First-principles data

We ran LAK on GaIn2Sb3 in Imm2 (remark: doubtful: it includes the strain energy of another functional's geometry) and found that its formation energy is -0.29 eV per atom.
We ran HSE06@PBE on the zinc blende gallium nitride (110) surface (d_slab = 4.8 Å) and found that its EA is 4.17 eV. In experiments on GaN (P63mc), the electron affinity is 4.06 eV (approximate).
We ran DFT-PBE on the chalcopyrite copper gallium diselenide (110) surface in I-42d (d_slab = 10.1 Å) and found that its ionisation energy is 5.16 eV.
When a neutral antimony vacancy (site 2 of 4) in Al3Ga2Sb4As in Cm (30-atom supercell, referenced to the pure elements) is calculated with DFT-PBE, the ΔEf is 3.26 eV.
When a sheet of Hf4Se4Te3S in P3m1 (1 layer) is calculated with optB88-vdW (remark: doubtful), the ionisation energy is 5.16 eV.
When GaInPSb in Pmm2 is calculated with PBEsol0 (remark: doubtful: the run may have ended in a false, metastable or unconverged electronic or spin state), the computed VBM–CBM gap is 0.16 eV.
We ran PBEsol+D3 on an ultrathin sheet of LiO4I in I41/a (5-layer) and found that its cleaving energy is 0.74 J m-2.
When a hafnium atom occupying a titanium lattice site in Ge2TiSnO6 in R3m (1/4 substitution) is calculated with DFT-PBE, the lattice parameter a is 5.689 angstrom, the length of lattice vector c is 14.56 angstrom, the mean dopant-site bond length (CN = 6) is 2.092 angstrom and the relative change in mean atomic volume is 1.862 %.
When the β-silicon nitride (0001) surface in P63/m (d_slab = 7.3 Å) is calculated with LAK (remark: doubtful: it includes the strain energy of another functional's geometry), the specific surface energy is 2.99 J m-2. When Si3N4 (phase not stated) is measured, the mean surface energy is 1.8 J/m² (clean powder).
When the (10-10) surface of MgLiP in P-62m (17.0 Å film) is calculated with DFT-PBEsol, the computed minimum vertical band gap is 0.734 eV.
When a neutral Cu-on-Hg antisite in HgBa2CuO4 in P4/mmm (32-atom cell, from the pure elements) is calculated with MACE-MPA-0 (machine-learned potential), the ΔEf is -0.05 eV.
We ran DFT-r2SCAN on the Sn3C2Ge (11-20) surface in P3m1 (d_slab = 7.6 Å) and found that its ionisation energy is 4.59 eV.
When In6SbAs2P3 in P31m is calculated with PBE+D3 (remark: doubtful: it includes the strain energy of another functional's geometry), the formation energy is -0.19 eV per atom.
We ran DFT-r2SCAN on a (111) film of Au (about 13 Å thick, with W for the outermost Au) (remark: doubtful) and found that its average DOS within approximately ±0.2 eV of the Fermi level is 0.594 states/eV per atom.
We ran PBE+D3(BJ) on α-cesium chloride and found that its G_VRH is 9.58 GPa, its VRH-averaged elastic modulus E is 24.10 GPa, its elastic tensor component C11 is 34.98 GPa, its elastic tensor component C12 is 7.42 GPa, its elastic tensor component C44 is 7.48 GPa and its ν_VRH is 0.258. When it is measured, the shear modulus is 10 GPa (cubic, 293 K, polycrystal average from single-crystal data), the Young's modulus is 25 GPa (cubic, polycrystal, 293 K), the C11 is 36.83 GPa (CsCl type, single crystal, 286 K, adiabatic), the C12 is 9.2 GPa (single crystal, 293 K, ultrasonic), the C44 is 8.07 GPa (cubic, single crystal, 298 K) and the Poisson's ratio is 0.27.
We ran PBE+rVV10L on an ultrathin sheet of PtSSe in P21/m (1-layer slab) and found that its computed VBM–CBM gap is 1.47 eV.
We ran SevenNet-0 (machine-learned potential) on the (100) surface of TaW in P2/m (6.6 Å film) and found that its specific surface energy is 3.53 J m-2.
We ran TPSS on Mo3WN4 in P-3m1 and found that its average DOS within approximately ±0.4 eV of the Fermi level is 0.413 states/eV per atom.
We ran DFT-r2SCAN on the (11-20) surface of HfSiC2 in R3m (6.6 Å film) and found that its average nearest-neighbor distance is 1.913 angstrom, its slab thickness d between the centres of the outermost atoms is 5.252 angstrom and its minimum interatomic distance is 1.811 angstrom.
When In substituting for Zn (site 1 of 2) in CdZn2O3 in P3m1 (1 in 8) is calculated with MACE-MPA-0 (machine-learned potential), the substitution energy E_sub is -0.01 eV.
When an ultrathin sheet of Bi2MnTe4 in R-3m (1-layer slab) is calculated with MACE-MPA-0+D3(BJ) (machine-learned potential), the cleaving energy is 0.54 J m-2.
When Y2LuLaN3F3 in Pm is calculated with PET-MAD-S 1.6 (machine-learned potential), the V/N is 15.5 Å^3/atom.
We ran r²SCAN+D3(BJ) on W2NbTaS8 in Pmm2 and found that its mass density is 6.659 g cm⁻³, its average nearest-neighbor distance is 2.431 angstrom, its lattice parameter a is 3.242 angstrom, its b lattice parameter is 12.27 angstrom, its length of lattice vector c is 5.632 angstrom and its mean interatomic distance between sulfur and its 3 nearest neighbouring atoms is 2.436 angstrom.
When rubidium manganese bromide (RbMnBr3) in P63/mmc is calculated with DFT-PBE, the V/N is 33.1 Å^3/atom. Measurements on it find a volume of 31.43 Å³/atom (diffraction).
We ran HSE06@PBE on a sheet of 4H-SnS2 in P63mc (4 layers) and found that its computed VBM–CBM gap is 2.02 eV. As measured, bulk SnS2 (4-layer polytype, P63mc) has a band gap of 2.22 eV (optical absorption).
We ran DFT-PBE on Nb2TaHfC4 in Cmmm and found that its average DOS within approximately ±0.4 eV of the Fermi level is 0.325 states/eV per atom.
We ran PBE+D4 on Ga3AsSb2 in I-4m2 and found that its computed VBM–CBM gap is 0.00 eV.
When the (100) surface of Zr3Ti2N5 in C2/m (3.5 Å film) is calculated with DFT-PBEsol (remark: doubtful: it includes the strain energy of another functional's geometry), the specific surface energy is 2.15 J m-2.
We ran DFT-PBEsol on the (100) surface of Al6P3As2Sb in C2 (18.0 Å film) and found that its computed minimum vertical band gap is 0.718 eV.
When the PtCoSi2 (001) surface in P21 (d_slab = 9.4 Å) is calculated with DFT-PBEsol, the average nearest-neighbor distance is 2.336 angstrom, the slab thickness d between the centres of the outermost atoms is 8.419 angstrom and the minimum interatomic distance is 2.269 angstrom.
When Ga2Al2CaO7 in P-1 is calculated with MACE-MPA-0+D3(BJ) (machine-learned potential), the V/N is 13.1 Å^3/atom.
We ran DFT-PBE on ST12 silicon and found that its V/N is 18.3 Å^3/atom. Measurements on Si (Fd-3m) find a volume of 20.02 Å³/atom (diffraction).